At the r²SCAN level, SnCuSc (#216) shows an atomic volume of 19.8 A^3/atom.
According to r²SCAN, CuSbTe (P-3m1) has an atomic volume of 28.2 A^3/atom.
According to r2SCAN+U+rVV10, Co4(H2PO3)(H3PO2)(H2PO2)2Cl5·3H2O (#1) has an atomic volume of 11.6 A^3/atom.
According to r²SCAN, AgSm2CsSe4 (#63) has an atomic volume of 29.7 A^3/atom.
At the r2SCAN+rVV10 level, Be4PoTe3 (I-42m) shows an atomic volume of 23.0 A^3/atom.
According to PBEsol, Ga2Os6Hf5 (#139) has an atomic volume of 16.1 A^3/atom.
At the r²SCAN level, Ag2Ti3B4 (#164) shows an atomic volume of 11.6 A^3/atom.
According to r²SCAN, GaScSrGeO6 (#14) has an atomic volume of 13.0 A^3/atom.
At the r²SCAN level, SrCa4O6 (#139) shows an atomic volume of 14.0 A^3/atom.
According to r2SCAN+rVV10, AlSr3O4F (#129) has an atomic volume of 13.9 A^3/atom.
At the r2SCAN+rVV10 level, InAl2Sb3 (Cc) shows an atomic volume of 30.8 A^3/atom.
At the r²SCAN level, Ir2Th2O7 (#227) shows an atomic volume of 13.1 A^3/atom.
When Sb2TeSe2 (R3m) is measured, the volume is 28.79 Å³/atom (diffraction). At the r2SCAN+rVV10 level, Sb2TeSe2 (#14) shows an atomic volume of 30.5 A^3/atom.
According to r²SCAN, RbTlSr2TiNb2O10 (Cc) has an atomic volume of 14.3 A^3/atom.
According to r²SCAN, RbB4CN3 (#194) has an atomic volume of 14.2 A^3/atom.
In experiments on Y2Si2O7 (C2/m), the volume is 12.91 Å³/atom (100 K, diffraction). At the PBEsol level, YDS (Y2Si2O7) (#54) shows an atomic volume of 12.2 A^3/atom.
According to r²SCAN, Fe12ZnSr12Ba5N24 (#1) has an atomic volume of 18.6 A^3/atom.
According to r²SCAN, V2Sb (#139) has an atomic volume of 19.3 A^3/atom.
According to r²SCAN, Sn14Ni16Zr15Sb2 (#42) has an atomic volume of 19.4 A^3/atom.
At the r2SCAN+rVV10 level, Zn2NiAl4Ge4S12 (I-42m) shows an atomic volume of 22.7 A^3/atom.
At the r²SCAN level, Mg4Sb2O9 (#165) shows an atomic volume of 10.8 A^3/atom.
In experiments on CdO (Fm-3m), the volume is 12.95 Å³/atom (diffraction). According to r²SCAN, wurtzite CdO (P63mc) has an atomic volume of 16.2 A^3/atom.
According to r²SCAN, Ga2Au3Ni6 (#2) has an atomic volume of 13.1 A^3/atom.
According to revTPSS, Hf4Zn5Mg3O16 (#3) has an atomic volume of 11.8 A^3/atom.
According to r²SCAN, Hf31RuO64 (Cm) has an atomic volume of 11.1 A^3/atom.
According to r²SCAN, GaSb3O6 (#2) has an atomic volume of 16.9 A^3/atom.
According to r²SCAN, Ag2Pd (#12) has an atomic volume of 16.4 A^3/atom.
When SrSiN2 (P21/c) is measured, the volume is 13.71 Å³/atom (150 K, diffraction). At the r²SCAN level, SrSiN2 (#15) shows an atomic volume of 12.9 A^3/atom.
According to r2SCANh, PdTiTa2(PO4)6 (R3) has an atomic volume of 13.3 A^3/atom.
At the r2SCAN+rVV10 level, Rb3Mg3CH3Br8 (Pnma) shows an atomic volume of 24.6 A^3/atom.
According to r2SCAN+rVV10, Cu2AgAsSe4 (#121) has an atomic volume of 22.4 A^3/atom.
Experimentally, Ba2YNbO6 (Fm-3m) has a volume of 14.99 Å³/atom (diffraction). According to r²SCAN, double perovskite barium yttrium niobate has an atomic volume of 15.1 A^3/atom.